Computed values

ZrV6Sn4 (space group C2/m), neutral N interstitial, 33-atom cell, from the pure elements
functional: SCAN+rVV10
remark: doubtful: it includes the strain energy of another functional's geometry
ΔEf: -2.56 eV

Ta2Ti3Nb4 (space group #69)
functional: r2SCAN meta-GGA
remark: doubtful: the cell and its end members may not have kept one structure
ΔH_mix relative to Ta5Nb4 (Fmmm) and Ti5Nb4 (Fmmm): 27.77 meV/atom

ordered In0.5Ga0.5S (space group #186), neutral gallium-on-indium antisite defect (Ga_In), 32-atom simulation cell
functional: r2SCAN+D3(BJ)
average outward relaxation of the first-neighbor shell around the defect: -0.149 Å
largest atomic shift in the host crystal: 0.173 Å

GaAlAsSb(11-20) slab (space group #160), slab thickness = 10.4 Å
functional: r2SCAN meta-GGA
avg. NN distance rNN: 2.516 Å
height difference between the highest and lowest nuclei in the film: 9.325 Å
minimum interatomic distance: 2.409 Å

LaPtAuAl2, (100)-oriented slab, ≈9-Å-thick layer with the outermost Al substituted by Cd, indices in the ordered crystal's lattice basis
functional: HSEsol
DOS within ~0.2 eV of EF: 0.504 states/eV per atom

ordered Cd0.25Hg0.75Te(11-20) slab (space group #160), slab thickness = 9.2 Å
functional: HISS
remark: doubtful: the cells may differ in a second way, such as a distortion that only some of them made, so their differences needn't come from the stated change
computed E_gap: 1.72 eV

Zr6FeGa2 (space group #189)
functional: r2SCAN-L
DOS within ~0.4 eV of EF: 1.089 states/eV per atom

CdO (space group Fm-3m), Br substituting for O, 1 in 16
functional: HSE06 hybrid DFT
remark: doubtful: it includes the strain energy of another functional's geometry
substitutional energy: 2.97 eV

ordered Si0.5Ge0.5 (space group #1), neutral germanium vacancy (V_Ge) (site 2 of 7), 28-atom supercell, Ge-rich conditions
functional: mBEEF
remark: doubtful: it includes the strain energy of another functional's geometry
ΔEf: 3.81 eV

hP12-WB2 (space group P63/mmc), Au substituting for W, 25% Au
functional: PBEsol+SOC
DOS within ~0.4 eV of EF: 0.271 states/eV per atom

Ge3Sn2SiN8 (space group #6), substitutional aluminum on the tin site (Al_Sn) (site 1 of 2), 1 of 4 replaced
functional: PET-OMat-S (machine-learned potential)
substitutional energy: -2.88 eV

Mg4Sn3(001) slab (space group #71), slab thickness = 11.3 Å
functional: vdW-DF2
remark: doubtful: it includes the strain energy of another functional's geometry
surface energy per unit area: 0.48 J/m²

Sn4PtS3Se7 (space group Cm)
functional: r2SCAN+rVV10
average spacing between adjacent layers: 6.062 Å

Sc3GeS2, (001)-oriented slab, roughly 11 Å in thickness, a {110} face of the cubic parent, outermost scandium substituted with aluminum
functional: TM
work function Φ: 4.54 eV

ScMnPt2(100) slab (space group #139), slab thickness = 8.2 Å
functional: vdW-DF
magnetic moment per atom: 1.08 μB/atom

CuAsF5 (space group #15), substitutional chlorine on the fluorine site (Cl_F) (next to 1 As), 1 of 20 replaced
functional: r2SCAN+D3(BJ)-ATM
remark: not the ground state
total magnetization of the cell: 4 μ_B
max. atomic spin moment ms: 0.789 μ_B

Hf2TlC MAX phase(10-10) slab, slab thickness = 11.5 Å
functional: DFT (PBEsol)
DOS within ~0.2 eV of EF: 0.514 states/eV per atom

K2SnSeTe (space group #11)
functional: DD-r2SCANH
computed E_gap: 1.61 eV

ordered Hf0.2Ti0.8C(100) slab (space group #12), slab thickness = 8.9 Å
functional: r2SCAN meta-GGA
avg. NN distance rNN: 2.069 Å
height difference between the highest and lowest nuclei in the film: 7.757 Å
minimum interatomic distance: 1.992 Å

TbNi2Ge2 (space group I4/mmm)
functional: HSE03
DOS within ~0.2 eV of EF: 1.214 states/eV per atom
spin polarization near the Fermi level: -63.87 %
max. atomic spin moment ms: 6.096 μ_B

SrSiO3 (space group #33)
functional: r2SCAN+D3(BJ)-ATM
atomic volume: 17.0 A^3/atom
measured: SrSiO3 (C2/c): volume 14.92 Å³/atom (293 K, diffraction)

Mg2In7(0001) slab (space group #162), slab thickness = 14.4 Å
functional: DFT (PBEsol)
work function Φ: 4.07 eV

Pd2AuAgSn4 (space group P-3m1), neutral C interstitial, 32-atom cell
functional: BEEF-vdW
DOS within ~0.4 eV of EF: 0.391 states/eV per atom

Ti3Co(100) slab (space group #44), slab thickness = 4.3 Å
functional: r2SCAN meta-GGA
remark: doubtful
magnetic moment per atom: 0.34 μB/atom